Simulation summary

rhombohedral ordered Mg₀.₅Zn₀.₅Si₀.₅Ge₀.₅O₃ (R3), Ga incorporated on the Mg sublattice (Ga_{Mg}), substituted fraction x = 1/4; PET-OMat-S+D3(BJ) (machine-learned potential); substitution energy 3.59 eV
CuNiZn2S8 (P-1); GGA-PBEsol; formation energy -0.34 eV per atom
orthorhombic Th₂CeO₆ (Immm), (0 0 1)-oriented surface, 11.7 Å thick layer; r²SCAN+D4; electron affinity 2.66 eV
Hf5CN4 (I4/m), (001) surface, 4.6 Å film; MACE-MPA-0 (machine-learned potential); surface energy 1.52 J/m²
Li2Pt3B (P4332), (001) surface, 5.1 Å film; r²SCAN+rVV10 (remark: doubtful: it includes the strain energy of another functional's geometry); surface energy 1.81 J/m²
rhombohedral FePd (R3̄m), (112̄0)-oriented surface, 8.0 Å thick layer; DFT-LDA; magnetic moment 1.61 μB per atom
Hf₃SeS₅, 2D sheet; GGA-PBEsol; electron affinity 5.15 eV
distorted antiperovskite Ca₃NAs; GGA-PBEsol; volume 20.9 Å³ per atom; vs experimental value: volume 21.54 Å³/atom (diffraction)
monoclinic ordered Ga₀.₅Al₀.₅N (Cm), neutral N vacancy defect (Vac_{N}) (site 4 of 6), relative to the pure elements, supercell of 36 atoms; r²SCAN+D3(BJ)-ATM (remark: doubtful: it includes the strain energy of another functional's geometry); formation energy 6.61 eV
EuAg4Sb2 (R-3m), Au substituting for Ag (6-fold site), 25% Au; GGA-PBE (remark: doubtful); density of states within about 0.4 eV of the Fermi level 0.558 states/eV per atom; spin polarisation near the Fermi level 69.43 %
orthorhombic TiTaW₂ (Cmm2), (0 1 0)-oriented surface, 9.0 Å thick layer; r²SCAN (remark: doubtful: it includes the strain energy of another functional's geometry); surface energy 2.79 J/m²
trigonal CaMgTe₂ (P3m1), (112̄0)-oriented surface, 7.1 Å thick layer; LAK (remark: doubtful: it includes the strain energy of another functional's geometry); surface energy 0.35 J/m²